titanium niobium hydride TiNbH4 in #166, Zr-on-Ti substitution (ZrTi), on 1 of 4 sublattice sites; optB88-vdW (remark: doubtful: it includes the strain energy of another functional's geometry); substitution energy -0.07 eV
EuGe2-type calcium disilicide in #164; DFT (PBE); unit-cell parameter a 3.890 Å; unit-cell parameter c 4.936 Å; crystallographic density D_x 2.471 g/cm3; mean distance to the closest neighbouring atom 2.614 Å; shortest interatomic distance 2.403 Å; vs measured: a = 3.85, c = 5.2 Å (diffraction); CaSi2 (C12, R-3m): density 2.5 g/cm³
CoAl2O4 (cobalt aluminate) in #227; LDA+U; maximum local spin moment 2.646 μB; vs measured: ordered moment 1.9 μB (spinel, for Co, 3 K, neutron powder diffraction)
lanthanum aluminum silicide LaAlSi in #109; PBEsol+D3(BJ); calculated ε(lowest unoccupied) − ε(highest occupied) 0.000 eV
intermetallic TiAu2(001) in #139, film thickness 4.2 Å; r2SCAN meta-GGA (remark: doubtful: it includes the strain energy of another functional's geometry); specific surface energy 1.43 J/m2
HfTeS2 in #11, neutral Hf vacancy (VHf), periodic cell with 32 atoms; PBE+D3(BJ) (remark: doubtful); mean density of states in a window of roughly ±0.4 eV centred on E_F 0.260 states/eV per atom
HfNF in P-1, (001) surface, 10.6 Å film; DFT (PBE); calculated bandgap energy 2.25 eV
MoSeTe in #160, two-dimensional crystal, N = 4 layers; rVV10 (remark: doubtful); vacuum work function 5.43 eV
intermetallic AuGaAl(11-20) in #166, film thickness 4.3 Å; DFT (PBEsol); mean distance to the closest neighbouring atom 2.584 Å; extent of the slab's atomic coordinates along the surface normal 2.244 Å; shortest interatomic distance 2.556 Å
platinum nickel germanide PtNiGe2 in #31, (100) surface, film thickness 7.2 Å; optB86b-vdW; mean density of states in a window of roughly ±0.2 eV centred on E_F 0.472 states/eV per atom
InGa2As2Sb in Cm, under -1% of biaxial strain in the (001) plane (on the ordered crystal's own axes); HSEsol (remark: doubtful: the step to a band edge, which was taken from another method's bands, may not hold here); calculated ε(lowest unoccupied) − ε(highest occupied) 0.154 eV
willemite-II silicon nitride in #220, Ge-on-N substitution (GeN), on 1 of 16 sublattice sites; PBE+D3; total spin magnetic moment of the cell 1 μB; maximum local spin moment 0.288 μB
rutile germanium dioxide(100), film thickness 4.4 Å; HSE06@PBE; ionization energy 9.97 eV
intermetallic IrPt4(001) in #87, film thickness 5.9 Å; DFT-LDA (remark: doubtful: it includes the strain energy of another functional's geometry); specific surface energy 2.86 J/m2
Al2In3BN6 in #157; PW91; volume per atom 12.4 Å³ per atom
lithium chromium oxide Li2CrO3 in #15; PBE+U; maximum local spin moment 2.067 μB